DFT results

| compound | symmetry | system | observed | method | remark | result |
|---|---|---|---|---|---|---|
| rhombohedral ZrAgTeSe | No. 160 | external pressure of 2 GPa | - | DFT (PBEsol) | - | density of states within about 0.2 eV of the Fermi level 0.578 states/eV per atom; mean Fermi velocity 4.098 10⁵ m/s |
| triclinic Bi4CoNi3O12 | No. 2 | - | - | PBE+U | - | volume 12.3 Å³/atom |
| monoclinic ordered Sn0.25Ge0.25Si0.5O2 | No. 5 | - | - | MACE-MPA-0+D3(BJ) (machine-learned potential) | - | volume 15.2 Å³/atom |
| monoclinic ordered Sn0.75Si0.25O2 | No. 3 | uniaxial [100] strain of +1% | - | DFT (PBEsol) | - | longest distance from O to its first shell of neighbours 2.090 Å; mean transverse strain -0.343 % |
| orthorhombic ordered PbS0.25Se0.25Te0.5 | No. 25 | under biaxial strain of +1.6% in the (010) plane, other dimensions fixed | - | mBJ+SOC | doubtful | electron effective mass 0.11 m_e |
| Na3VAs2Cl2 | Fmm2 | at 1 GPa | - | DFT (PBE) | - | calculated smallest direct gap 0.323 eV |
| monoclinic Ag4PdCuSn2 | No. 6 | +1.5% biaxial strain parallel to (001) | - | vdW-DF-C09 | - | calculated band gap 0.00 eV |
| hexagonal LiScO2 | No. 187 | - | - | DFT-LDA | - | volume 10.8 Å³/atom |
| tetragonal Al3PAs2 | No. 119 | uniaxial [001] strain of +2.4% | - | DFT (PBEsol) | - | calculated smallest direct gap 1.779 eV |
| orthorhombic Sb2SiO5 | No. 44 | - | - | r2SCAN+D3(BJ) | doubtful: it includes the strain energy of another functional's geometry | formation energy -1.43 eV/atom |
| trigonal ordered Mg0.5Zn0.5S0.75Se0.25 | No. 156 | - | - | PET-OMat-S (machine-learned potential) | without LO-TO splitting | highest zone-center phonon 385 cm-1 |
| MgCdSn2O6 | R3 | - | - | SCAN | - | volume 12.0 Å³/atom |
| trigonal LiCrAsCl | No. 156 | - | - | DFT (PBE) | - | electron effective mass 1.02 m_e |
| orthorhombic SiSe2 | - | -1.5% biaxial strain parallel to (100) | unstrained SiSe2 (bulk chain structure of edge-sharing tetrahedra, Ibam): highest zone-centre phonon 515 cm⁻¹ (Raman) | PET-OMat-S+D3(BJ) (machine-learned potential) | without LO-TO splitting | highest zone-center phonon 496 cm-1 |
| rhombohedral Ga2NP | No. 160 | - | - | PET-OMAD-S (machine-learned potential) | - | formation energy -0.25 eV/atom |
| tetragonal Ba2NiCrO6 | No. 123 | - | - | LDA+U | - | magnetic moment 0.11 μB/atom |
| orthorhombic Re2NiSn | No. 40 | - | - | PET-OMat-S (machine-learned potential) | - | formation energy 0.28 eV/atom |
| PbBr2 | - | 2D form | - | RPBE | - | mean in-plane Young's modulus of the sheet 14.73 N/m |
| L12 Pt3In | Pm-3m | -1.6% biaxial strain in the (111) plane | - | revPBE | doubtful: it includes the strain energy of another functional's geometry | energy relative to the unstrained cell 31.87 meV/atom |
| CoCuAl2 | P4/mmm | - | - | DFT-LDA | - | volume 11.7 Å³/atom |
| orthorhombic SiO2 | No. 74 | +0.8% biaxial strain parallel to (100) | - | Tersoff (force field) | - | energy relative to the unstrained cell 0.928 meV/atom; mean in-plane stress, positive in tension 0.961 GPa |
| trigonal InGa3Al2As6 | No. 156 | - | - | GW (G0W0 from PBE) | - | calculated band gap 1.04 eV |
| AuCu2Pt | F-43m | - | - | r2SCAN+rVV10 | - | density of states within about 0.2 eV of the Fermi level 0.332 states/eV per atom; mean Fermi velocity 7.907 10⁵ m/s |
| rhombohedral GaVGe2 | No. 160 | external pressure of 1 GPa | - | r2SCAN+rVV10 | - | density of states within about 0.2 eV of the Fermi level 0.655 states/eV per atom; mean Fermi velocity 4.541 10⁵ m/s |